Simulation summary

Bi3GeS6 (R-3, No. 148) by HSEsol => calculated E_g (direct) 0.83 eV, mass per unit volume 5.88 g cm⁻³
MnCo5Ga4 (R-3m, No. 166) by DFT-r2SCAN => volume 11.7 Å^3/atom
K3Ni2O4 (Cmcm, No. 63) by r2SCAN+U (remark: the magnetic order is undecided) => magnetization M 0.11 μB/atom
Ga3AlO6 (R-3) by DD-RSH-CAM with spin-orbit coupling => calculated E_gap 6.81 eV; vs experiment: Al0.5Ga1.5O3 (alloy, monoclinic beta, C2/m): band gap 5.15 eV (film, XPS energy loss onset)
Na2Cu3O6 (C2/m, No. 12) by DFT-r2SCAN (remark: the magnetic order is undecided) => max. atomic moment 0.21 Bohr magnetons, volume magnetization μ_0M 0.09 T, absolute spin polarisation at the Fermi level 99 %, energy advantage of parallel spin alignment over the best alternative arrangement 0.0 meV per magnetic atom
Sc2GeO5 (C2/c, No. 15) by DFT-r2SCAN => separation between the STH level and the top of the valence band 2.03 eV, E_ST(h⁺) 0.753 eV
Ge2SiSe6 (C2/c, No. 15) by r2SCAN+rVV10 => mass per unit volume 4.48 g cm⁻³, signed distance to the hull of all other phases (positive above) 51 meV/atom, cohesive energy of the solid 3.56 eV/atom
CdIn4As4Se (R3m, No. 160) by the study of doping limits (r2SCAN+rVV10, against HSE06's band edges) => n-type doping limit (E_CBM − E_F) -0.60 eV, p-type pinning energy relative to the VBM 0.16 eV, lower of the n-type and p-type doping limits -0.60 eV
Sb4AsTe7 (P-3m1, No. 164) by r2SCAN+rVV10 => surface energy γ of the lowest-energy face in its most stable termination 0.08 J/m^2
NiGaCrO4 (P4122, No. 91), neutral missing oxygen atom by DFT-r2SCAN => vacancy-induced change in total magnetic moment 0.00 Bohr magnetons
ordered TbGe0.25Si0.75 (Pmm2, No. 25) by DFT-r2SCAN => shear modulus μ 67 GPa, Young modulus 162 GPa
β-gallium monosulfide (P63/mmc, No. 194), interstitial phosphorus atom by the study of a defect in DD-RSH-CAM (with r2SCAN+rVV10's lattice and size correction) => DD-RSH-CAM donor transition level below the conduction band minimum 1.70 eV, acceptor charge transition level (CTL) of the defect above E_V in DD-RSH-CAM 1.18 eV, DD-RSH-CAM energy separation between the deepest defect level and the nearer of the VBM and CBM 1.18 eV